Simulation summary

When Os2B3 (P63/mmc) is measured, the bulk modulus is 397 GPa (powder, synchrotron XRD in a diamond anvil cell to 358 GPa). We ran PBEsol on Os₂B₃ (P6₃/mmc) and found that its incompressibility is 364 GPa.
We ran PET-MAD-S 1.6 (machine-learned potential) on ordered PtAl₀.₂₅Ga₀.₇₅Ge (P4̄3m) and found that its G_Hill is 20.56 GPa, its isotropic Young's modulus in the Voigt–Reuss–Hill (VRH) scheme is 58.18 GPa, its highest Γ-point phonon frequency of the simulation cell is 274.6 cm-1, its enthalpy of mixing ΔH_mix from the F4̄3m end members PtAlGe and PtGaGe is 0.240 meV/atom, its Poisson's ratio from the Hill-averaged bulk and shear moduli is 0.415 and its polycrystalline longitudinal sound velocity is 3.697 km/s.
We ran r2SCAN on Cd₃Hg₃Se₂Te₃S (Cm) and found that its V/N is 31.5 Å^3/atom.
When CaLaPdCu (F4̄3m) is calculated with LDA, the V/N is 21.5 Å^3/atom.
We ran PET-MAD-S 1.6 (machine-learned potential) on ScCuPtSn (F4̄3m) and found that its V/N is 16.9 Å^3/atom.
When SnSi₅C₆ (P4̄m2) is calculated with PBEsol, the G_Hill is 159.1 GPa, the isotropic Young's modulus in the Voigt–Reuss–Hill (VRH) scheme is 379.1 GPa, the elastic stiffness coefficient c11 is 456.3 GPa, the elastic stiffness coefficient c12 is 29.35 GPa and the elastic stiffness coefficient c13 is 131.6 GPa.
We ran PBEsol on InAl5N4Sb2 (R3) and found that its lowest optical-branch frequency at the BZ center (negative for an imaginary mode) is 59.74 cm-1.
When YLu₃S₈ (P1) is calculated with r2SCAN (remark: without LO-TO splitting), the top zone-centre optical mode is 522 cm-1.